We ran r²SCAN on Cs2NaAcH6 (Fm-3m) and found that its B0 is 15 GPa.

We ran r²SCAN on KHf6N8 (P2/m) and found that its V/N is 14.4 Å³/atom.

When zinc orthotitanate (Zn2TiO4) (I-42d) is calculated with HSE, the calculated min. direct gap is 5.02 eV. Experiment gives Zn2TiO4 (cubic inverse spinel, Fd-3m) an optical gap of 3.56 eV (direct Tauc plot, phase assigned within multiphase powder, diffuse reflectance Tauc plot).

We ran r²SCAN on Ba5AuTa24O66 (C2) (remark: the magnetic order is undecided) and found that its largest site-resolved magnetic moment is 0.40 Bohr magnetons and its Js is 0.01 T.

We ran r²SCAN0 on Ba7Ca8ZnO16 (P21) and found that its ρ_calc is 4.89 g/cm^3.

We ran r²SCAN on Y3NbO7 (R-3m) and found that its formation energy from the elements is -3.50 eV/atom.

When MgZnSnIrSbO8 (P21) is calculated with HSE, the calculated min. direct gap is 2.04 eV, the ρ_calc is 7.07 g/cm^3 and the energy above the lowest-energy combination of other phases is 61 meV/atom.

We ran r²SCAN+U on FeMo2O4 (I41/amd) and found that its V/N is 12.2 Å³/atom.

We ran r²SCAN+rVV10 on the (0001) Ba5Bi3 surface (P6_3/mcm) and found that its WF is 1.65 eV.

When BiCdO2I (Cmcm) is calculated with HSE, the calculated min. direct gap is 2.69 eV and the calculated Eg (with SOC) is 2.17 eV. Measurements on BiCdO2I (alloy, I4/mmm) find a band gap of 2.52 eV (nanostructure, optical absorption edge).

We ran r²SCAN on the (10-13) surface of CaYGa4 (P6/mmm) and found that its WF is 3.59 eV.

When lanthanum ferrite perovskite (Pnma) is calculated with r²SCAN+U+rVV10, the ρ_calc is 6.66 g/cm^3. In the lab, it shows a density of 6.63 g/cm³ (orthorhombic).

We ran r²SCAN on MgRu8Ga23 (C2/m) and found that its V/N is 17.6 Å³/atom.

We ran r²SCAN on the (101) face of zirconium diselenide (ZrSe2) (I4_1/amd) and found that its γ_surf is 0.24 J m-2.

We ran r²SCAN on the (100) La4Si4O13 surface (P2_1) and found that its γ_surf is 0.85 J m-2.

When Mg5TeSe3S (R3m) is calculated with evGW0, the calculated energy band gap is 2.36 eV.